Simulation summary

BaAu2Zn2 in I4/mmm
functional: PET-OMAD-S (machine-learned potential)
lowest Γ-point phonon frequency excluding acoustic modes (imaginary reported as negative): 50.14 cm⁻¹

SnGe2 in P-3m1, +1% equibiaxial strain in (0001)
functional: GFN1-xTB (tight binding)
average volume per atom: 27.3 Å³/atom

TaNi2Si2 in I4/mmm, lattice parameters set to HfNi2Si2 values
functional: r²SCAN
lowest Γ-point phonon frequency excluding acoustic modes (imaginary reported as negative): 86.30 cm⁻¹

MgZnHgCl6 in Cm
functional: LDA+U
electron effective mass m*: 0.46 mₑ

Na5CuO4 in C2/m
functional: r2SCAN+D3(BJ)
remark: doubtful
directionally averaged hole effective mass (harmonic mean): 7.730 mₑ

Ba2IrZnO6 in Fm-3m, at a pressure of 3 GPa
functional: r²SCAN
remark: not the ground state; doubtful: two programs disagree under PBEsol
maximum site-projected spin moment: 1.306 μ_B

K2TiNbO6 in Fm-3m
functional: r²SCAN
density of states within about 0.2 eV of the Fermi energy: 0.467 states/eV per atom

Hf4N in Pm-3m
functional: r²SCAN
density of states within about 0.2 eV of the Fermi energy: 0.841 states/eV per atom

PrIrSi in P4/nmm
functional: MS-B86bl
remark: 4f moments left out
magnetic moment: 0.04 μ_B/atom

La2Y2TeSe3At4 in Cm
functional: SCAN+rVV10
directionally averaged hole effective mass (harmonic mean): 0.582 mₑ
formation energy referenced to the Cm phases of La4TeSe3At4 and Y4TeSe3At4: 10.20 meV/atom

PtAl in P3m1
functional: LDA
density of states within about 0.2 eV of the Fermi energy: 0.386 states/eV per atom

Ga4AlSb5 in I-4
functional: mTASK
directionally averaged hole effective mass (harmonic mean): 0.113 mₑ

K3ZnF6 in P-1, -3% biaxial strain in the (001) plane
functional: r²SCAN
lowest Γ-point phonon frequency excluding acoustic modes (imaginary reported as negative): 62.57 cm⁻¹

β-BeO, +2% equibiaxial strain in (110)
functional: r2SCAN+rVV10
average volume per atom: 7.3 Å³/atom
experiment: unstrained BeO (P42/mnm): volume 6.97 Å³/atom (diffraction)

Ti7Ge in Pm-3, lattice parameters set to V7Ge values
functional: PBEsol
lowest Γ-point phonon frequency excluding acoustic modes (imaginary reported as negative): 95.16 cm⁻¹

ScPdCuZn in F-43m
functional: r²SCAN
formation enthalpy: -0.52 eV per atom

Al2BAs3 in P3m1, uniaxial strain ∥ [0001]: +1%
functional: r²SCAN
average volume per atom: 20.0 Å³/atom

Ge2SiC in P3m1
functional: vdW-DF-cx
remark: doubtful: it includes the strain energy of another functional's geometry
formation enthalpy: 0.43 eV per atom

Li2Cu in P4/mmm
functional: MACE-MPA-0 (machine-learned potential)
remark: without LO-TO splitting
highest phonon wavenumber at q = 0 (without LO–TO splitting): 341 cm⁻¹

BaZnF4 in Cmcm
functional: r²SCAN
average volume per atom: 14.5 Å³/atom
experiment: BaZnF4 (Cmc21): volume 14.81 Å³/atom (100 K, diffraction)

LiNbO3 in P4mm
functional: HSE06
calculated minimum direct band gap: 4.150 eV
experiment: LiNbO3 (R3c): smallest direct gap 3.9 eV (single crystal, 298 K, direct transition)

Cu4ZnGe2 in P4/mmm
functional: optB88-vdW
remark: doubtful: it includes the strain energy of another functional's geometry
formation enthalpy: 0.16 eV per atom

HfTiSSe3 in P3m1, at a pressure of 1.5 GPa
functional: rVV10
average volume per atom: 22.6 Å³/atom

MnCo2Bi in Immm
functional: r²SCAN
average volume per atom: 14.4 Å³/atom